Calculated properties

Mg6SeTe5 (space group R3); HSE; effective mass of electrons 0.20 mₑ
Mn3Pt (space group Pm-3m); GGA-PBEsol; volume per atom 11.6 Å³/atom
tetragonal VMoCu2Al2 (space group No. 99); GGA-PBEsol; calculated VBM–CBM gap 0.00 eV
Ru2CuNi (space group P4mm); MACE-MPA-0 (machine-learned potential); GH 100.2 GPa; E_Hill 258.9 GPa; C11 350.7 GPa; C12 110.9 GPa; C13 171.8 GPa; C33 262.9 GPa
monoclinic Al6AsPS4 (space group No. 12); GGA-PBEsol; formation enthalpy -0.57 eV/atom
monoclinic HfGe (space group No. 11); r²SCAN; length of lattice vector a 3.751 angstrom; cell length b 3.857 angstrom; c lattice constant 5.348 angstrom; mass per unit volume 11.51 g cm⁻³; average nearest-neighbor distance 2.660 angstrom; average distance between Hf and its 7 nearest neighbours 2.804 angstrom
orthorhombic Nb2Mo4RuPt (space group No. 47); GGA-PBEsol; K0 266 GPa
In3AlAs2Sb2 (space group P3m1), at 4 GPa; MACE-MPA-0+D3(BJ) (machine-learned potential) (remark: without LO-TO splitting); highest Γ-point phonon frequency 349 1/cm
cubic RuNiP (space group No. 216); LDA; volume per atom 12.4 Å³/atom
rhombohedral NiPt2Se6 (space group No. 148); r2SCAN+rVV10; formation enthalpy -0.40 eV/atom
wurtzite-derived Mg2PN3, +1% strain along [001], no Poisson relaxation; GGA-PBEsol; static dielectric constant 9.7
tetragonal BeGeN2 (space group No. 122); PBEsol on HSE06 bands + spin-orbit coupling; 300 K ab-plane hole mobility μh 127.1 cm2/V·s; c-axis μp at 300 K 104.2 cm2/V·s; average hole drift mobility in the plane of strain at 300 K 127.1 cm2/V·s; out-of-plane hole mobility at 300 K (normal to the strain plane) 104.2 cm2/V·s
monoclinic HgSb2Se2Cl2 (space group No. 12), +2.4% (001) biaxial strain; PET-OMAD-S+D3(BJ) (machine-learned potential); strain energy 4.430 meV atom⁻¹; average in-plane stress (tensile positive) 0.944 GPa
tetragonal SrCu2O2 (space group No. 141), ε_[110] = -0.8%, uniaxial; r²SCAN; mean transverse strain ε_trans 0.243 %
CsRbLi2Br2Cl2 (space group Amm2); PET-OMat-S (machine-learned potential) (remark: doubtful: the cell and its end members may not have kept one structure); ΔE_mix vs. Amm2 CsRbLi2Br4 and Amm2 CsRbLi2Cl4 17.84 meV atom⁻¹
orthorhombic Zr2TiPt3GeSi2 (space group No. 44), strained +2.25% in shear between [010] and [001]; SevenNet-l3i5 (machine-learned potential); strain energy 1.167 meV atom⁻¹; σ_shear 0.874 GPa
tetragonal CuHg2InSe4 (space group No. 82), +1% (001) biaxial strain; GGA-PBEsol; strain energy 0.772 meV atom⁻¹; average in-plane stress (tensile positive) 0.477 GPa
monoclinic Li2ZnSnSe2Te2 (space group No. 5); r2SCAN+rVV10; volume per atom 27.1 Å³/atom
trigonal NiIr2 (space group No. 164), fixed RuIr2 cell; GGA-PBEsol; density of states within about 0.2 eV of the Fermi energy 1.393 states/eV per atom; mean magnitude of the group velocity on the Fermi surface 3.682 10⁵ m/s; spin polarisation near the Fermi level -18.94 %; largest local magnetic moment (spin contribution) 0.372 μB; Drude plasma energy ħω_p averaged over directions 7.307 eV; ωp (basal plane) 7.532 eV
triclinic Bi5SbWO12 (space group No. 1), +1.5% (010) biaxial strain; GGA-PBEsol; calculated VBM–CBM gap 2.11 eV
trigonal InGa3PSb3 (space group No. 156), fixed InGa3PAs3 cell; r²SCAN; density of states within about 0.2 eV of the Fermi energy 0.114 states/eV per atom
Na2InAsIBr5 (space group P1); r2SCANh; calculated minimum vertical band gap 1.900 eV
MgK2ZnH6 (space group Fm-3m); MS-PBEl; harmonic mean of the directional hole effective masses 0.537 mₑ
tetragonal LiNa2BN2 (space group No. 139); PET-OMAD-S (machine-learned potential) (remark: doubtful: the cell is unstable against strain in DFT); C11 68.28 GPa; C12 23.76 GPa; C13 40.33 GPa; C33 151.1 GPa; C44 -83.85 GPa
monoclinic LiH3SO (space group No. 12); rVV10; effective mass of electrons 0.49 mₑ
monoclinic La3YLu2Sb3Bi3 (space group No. 8); r²SCAN; average distance between Y and its 6 nearest neighbours 3.150 angstrom; average distance between Lu and its 6 nearest neighbours 3.117 angstrom
tetragonal Sr4Ir4TlCdSi2 (space group No. 107); r²SCAN; density of states within about 0.4 eV of the Fermi energy 0.380 states/eV per atom
PbWO5 (space group Cm); HLE17; effective mass of electrons 0.55 mₑ
trigonal Ti2N (space group No. 164), fixed Hf2N cell; r²SCAN; lowest ω_opt(Γ) (< 0 if imaginary) 185.0 1/cm; electron-phonon coupling strength λ 0.718; conduction-electron mean free path at 300 K 2.007 nm
tetragonal NaZn2GaO4 (space group No. 121); WC; harmonic mean of the directional hole effective masses 0.669 mₑ; GH 27.84 GPa; E_Hill 76.69 GPa; C11 174.9 GPa; C12 94.40 GPa; C13 108.2 GPa
monoclinic BaP3 (space group No. 12); PET-OMat-S (machine-learned potential); lowest ω_opt(Γ) (< 0 if imaginary) 65.82 1/cm
Ti (space group P6/mmm), -0.75% uniaxial strain along [0001]; SCAN; volume per atom 16.8 Å³/atom; vs expt.: unstrained Ti (P63/mmc): volume 17.64 Å³/atom (diffraction)